[vdW-DF3-opt2] B19 TiPd: magnetic moment per atom = 0.0 μ_B/atom
[DFT-r2SCAN] Re2Al (I4/mmm): volume = 14 Å³ per atom
[PBE0] Ru2VGe (Fm-3m): a = 5.967 Å
[HSE06+D3] cubic perovskite KTaO3 (remark: of the electrons alone, at long wavelengths): refr. index = 2.12, linear birefringence = 0.000 [lab value: refractive index = 2.24 (cubic, single crystal, at 623 nm)]
[HISS] BaLa2In2S7 (Pbam), r²SCAN-relaxed geometry: calculated smallest direct band-gap energy E_g,dir = 2.63 eV
[DFT-PBE] TeCl4 (C2/c) (remark: it relaxed far from the starting structure): a = 18.895 Å, unit-cell parameter b = 10.807 Å, lattice parameter c = 17.210 Å, β = 115.41 degrees
[AM05] CsIO3 (R3m): volume = 21 Å³ per atom [lab value: volume = 20.37 Å³/atom (296 K, diffraction)]
[PBE0] alpha-WB (I41/amd): modulus of elasticity in shear (isotropic) = 237 GPa, tensile modulus (isotropic) = 587 GPa, effective isotropic Poisson ratio = 0.239, C11 = 630 GPa, C12 = 250 GPa, C13 = 238 GPa [lab value: WB (β, orthorhombic Bf CrB-type, Cmcm): Young's modulus = 608 GPa]
[AM05] ErBiW2O9 (Pnma) (remark: 4f levels left out): calculated energy band gap = 2.7 eV
[DFT (LDA)] Zn3As2 (P42/nmc): volume = 19 Å³ per atom [lab value: volume = 20.33 Å³/atom (diffraction)]
[PBE+D3] NbFeSb half-Heusler: incompressibility = 181 GPa
[DFT-HSE06] B2 TiRu: volume = 14 Å³ per atom [lab value: volume = 14.42 Å³/atom (diffraction)]